First-principles data

Within VASP (PBEsol), a crystal of WS₂ with niobium doping of 10^20.56 per cm³, thermally annealed at 550 °C following 900 °C growth at anion share 1 under hydrogen at 10^−4 bar (remark: hydrogen from H2 or its compound with the anion, whichever gives it the lower chemical potential; in holes, at the solubility limit) is found to have a log10 of the maximum achievable doping in cm⁻³ of 20.74.

Within r²SCAN, CN₄Th₂ (P3̄m1) is found to have a net spin moment of 0.00 Bohr magnetons per atom.

Within our DFT code (r2SCAN), Na-doped SnS (10^16 cm⁻³) grown at 320 °C with an anion share of 1 (remark: an upper limit) is found to have a log10 of the number of compensating elementary charges per cm³ of 12.

LiLuO₂ (R3̄m) was studied in r²SCAN, where its theoretical bandgap equals 4.71 eV.

CsC6 (R-3m) was studied in r2SCAN+rVV10, where its atomic volume equals 13.4 A^3/atom.

Ba₃Mg₄Si₄ (I4/mmm) was studied in PBE, where its net spin moment equals 0.00 Bohr magnetons per atom.

Within r²SCAN, α-B (R-3m) is found to have a ΔEf of 0.00 eV atom⁻¹. When B (amorphous) is measured, the formation enthalpy is 0.9 kcal/mol, or 0.039 eV/atom (298.15 K, relative to beta crystalline boron).

4H-SiC, doped with 10^18.3 cm⁻³ Al, grown at 1700 °C with anion share 1 was studied in our DFT code (r2SCAN) (remark: in holes, at the solubility limit), where its log10 of the maximum achievable doping in cm⁻³ equals 19.73.

Within r²SCAN, CsNa₂O₄P (Cmcm) is found to have a D_calc of 3.49 g/cm^3 and a cohesive energy of 4.52 eV atom⁻¹.

Within r²SCAN, Mo4TcP5 (Amm2) is found to have a ΔEf of -0.67 eV atom⁻¹.

F₆SnZn (R3̄) was studied in a hybrid's calculation of manganese's light (HSE06 ΔSCF on r2SCAN+U's structure, scaled to measurement), where its Mn²⁺ photoluminescence (PL) energy equals 2.25 eV.

PTcTi (P6̄2m) was studied in PBE, where its atomic volume equals 13.9 A^3/atom.